Simulation summary

GaCu$_{2}$Ba (space group R$\bar{3}$m, rhombohedral) was studied in r²SCAN, where its width of the clear window above the lowest plasmon equals 0.00 eV, its width of the hyperbolic range of photon energy equals 0.00 eV, its chroma C* equals 17, its lightness L* equals 81, its redness a* equals -2 and its yellowness b* equals 17.
Within r2SCAN, for the best-conducting or the mean polarisation, Tl$_{2}$CaSr$_{3}$N$_{2}$ (space group Amm2, orthorhombic) is found to have an energy of the lowest plasmon for the best-conducting or the mean polarisation of 9.50 eV.
Experimentally, CuI (γ, F-43m) has a hole mass of 1.4 m_e. Within r2SCAN+rVV10, β-CuI (space group P$\bar{3}$m1, trigonal) is found to have a hole mass in the heaviest direction of 2.99 mₑ, a holes' distance to the next band at their edge of 0.00 eV, an electrons' least distance to the next band, among the states near their edge of 1.33 eV and a holes' least distance to the next band, among the states near their edge of 0.00 eV.
Within HSE, GaN$_{2}$H$_{6}$F$_{3}$ (space group C2/m, monoclinic) is found to have a calculated least direct gap of 7.44 eV.
CdAg$_{2}$I$_{4}$ (space group I$\bar{4}$2m, tetragonal) was studied in r²SCAN, where its electronic permittivity equals 4.50.
SrNa$_{4}$P$_{2}$ (space group R$\bar{3}$m, rhombohedral) was studied in r2SCAN+rVV10, where its volume equals 23 Å³ per atom.
ZrFeTe (space group F$\bar{4}$3m, cubic) was studied in r²SCAN, where its volume equals 19 Å³ per atom.
Within r²SCAN, BaIn2Ga2 (space group I4/mmm) is found to have a density of 6.29 g/cm³, an energy above competing phases of 42 meV/atom, a cohesive energy of 2.97 eV/atom and a states at Fermi level of 0.34 per eV per atom.
KNd$_{2}$CuS$_{4}$ (space group Cmcm, no. 63) was studied in r²SCAN, where its formation energy equals -1.9 eV per atom.
Cd$_{3}$Ba$_{2}$P (space group R32, rhombohedral) was studied in r²SCAN, where its net magnetic moment equals 0.0 μB per atom.
Within HSE, CdSb$_{2}$O$_{4}$ (space group C2/m, monoclinic) is found to have a calculated band gap of 3.4 eV.
Within GGA-PBEsol, TiMgNaRbO$_{4}$ (space group I$\bar{4}$, tetragonal) is found to have a net magnetic moment of 0.0 μB per atom.
In the lab, TiLiO2 (Fm-3m) shows a density of 3.8 g/cm³ (powder, cubic, disordered Li and Ti). Within r²SCAN, TiLiO$_{2}$ (space group I4$_{1}$/amd, tetragonal) is found to have a density of 4.18 g/cm³, an energy above competing phases of -18 meV/atom, a cohesive energy of 5.86 eV/atom and a states at Fermi level of 0.26 per eV per atom.
In the lab, Hg4SiSe6 (Cc) shows a volume of 25.87 Å³/atom (diffraction). Hg$_{4}$SiSe$_{6}$ (space group Cc, monoclinic) was studied in r2SCAN+rVV10, where its volume equals 26 Å³ per atom.
NbBrCl3 (space group C2/m) was studied in r2SCAN+rVV10 with independent particles and HSE06's gap, where its electronic permittivity by independent particles equals 5.18, its limiting solar efficiency of a film 500 nm thick equals 11.1 % and its absorption coefficient at 589 nm equals 0.74 per μm.
Within r2SCAN+rVV10, SnBrCl (space group Pnma, orthorhombic) is found to have a calculated band gap of 3.2 eV.